Simulation summary

formula  symmetry  case  observed  theory  result
Sb2(AsO4)(PO4)  P2_1/m  -  -  DFT-r2SCAN  m_e* 1.26 m₀
BaSrCa2Te4  P6_3/mmc  start: r²SCAN  -  G0W0@r2SCAN  minimum direct band gap E_g (G0W0 on r2SCAN) 3.85 eV; smallest vertical gap minus band gap by single-shot GW on r2SCAN orbitals 0.86 eV
GdNiH3  Cmcm  -  -  DFT-r2SCAN  frequency of the highest optical mode at q = 0 neglecting LO–TO splitting 1444 1/cm; minimum optical vibrational frequency 103 1/cm; frequency ω for in-phase motion of hydrogen and its periodic copies 1072 1/cm
Ni5Te4  Pmm2  -  -  DFT-r2SCAN  calculated density 7.77 g/cm3; decomposition energy ΔE_d (compound minus competing phases) 0 meV/atom; cohesive energy 3.77 eV atom⁻¹; Fermi-level density of states 0.56 per eV per atom
LiNbS2  R3m  -  -  DFT-r2SCAN  electronic part of the relative permittivity (ε_el) 11.53; lowest optical phonon frequency at Γ 47 1/cm; highest Γ-point phonon frequency including LO–TO splitting 446 1/cm
3R-Nb2CS2  -  -  -  DFT-r2SCAN  calculated density 5.28 g/cm3; cohesive energy 6.28 eV atom⁻¹; Fermi-level density of states 0.162 per eV per atom
Ag2Te3  P2_12_12  -  -  DFT-HSE06  theoretical smallest direct band-gap energy E_g,dir 1.25 eV
RaPb2Cl6  Immm  -  -  r2SCAN+rVV10  mean atomic volume 30 Å³ per atom
CsKNa  P4/nmm  -  -  r2SCAN+rVV10  net spin moment 0.0 μB/atom
TaOBr2  Pmmn  -  -  r2SCAN+rVV10  E_f -1.8 eV atom⁻¹
BSeBr  Pm  -  -  r2SCAN+rVV10  mean atomic volume 26 Å³ per atom
Rb2NaZn3P3  P-62m  -  -  DFT-HSE06  theoretical E_g 1.4 eV
MgZr  P4/mmm  -  -  DFT-r2SCAN  calculated density 4.28 g/cm3; cohesive energy 3.63 eV atom⁻¹; Fermi-level density of states 0.687 per eV per atom
BiTaO4  C2/c  -  BiTaO4 (phase not stated): band gap = 2.7 eV  DFT-HSE06  theoretical E_g 4.1 eV
KBa4Zn2Al3Sb  P-6m2  -  -  DFT-r2SCAN  E_f -0.5 eV atom⁻¹
AgBi(CO3)2  R-3  -  -  DFT-r2SCAN  mean atomic volume 13 Å³ per atom
wolframite-type GaTaO4  -  -  -  r2SCAN, averaged at 300 K  ⟨m_h*⟩ 2.68 m₀
KGaAs  P4/nmm  -  -  DFT-r2SCAN  solar absorptance of a flat surface 55 %; plasmonic quality factor −ε_1/ε_2 at 555 nm 0.00; reflectance at 555 nm 30 %; visible light transmittance of a film 10 nm thick 34 %; ΔR between polarizations at 555 nm 8 points
LiSr3Pd2H9  P4/mmm  -  -  DFT-r2SCAN  calculated density 4.86 g/cm3; decomposition energy ΔE_d (compound minus competing phases) 9 meV/atom; cohesive energy 2.99 eV atom⁻¹; Fermi-level density of states 0.07 per eV per atom
NaSnN  P6_3mc  -  volume = 17.44 Å³/atom (220 K, diffraction)  rev-vdW-DF2  mean atomic volume 18 Å³ per atom
PdPtHfS6  P312  -  -  optB86b-vdW  calculated density 5.99 g/cm3; decomposition energy ΔE_d (compound minus competing phases) 109 meV/atom
LaCdAsO  P4/nmm  start: r²SCAN  -  GW (G0W0@r2SCAN)  theoretical E_g 2.0 eV
Sr2ScAsO6  P-3m1  -  -  r2SCAN, of the electrons alone, at long wavelengths  n 1.974; optical birefringence 0.025
Dy4O3Cl6  P-31m  -  -  r2SCAN+rVV10  mean atomic volume 22 Å³ per atom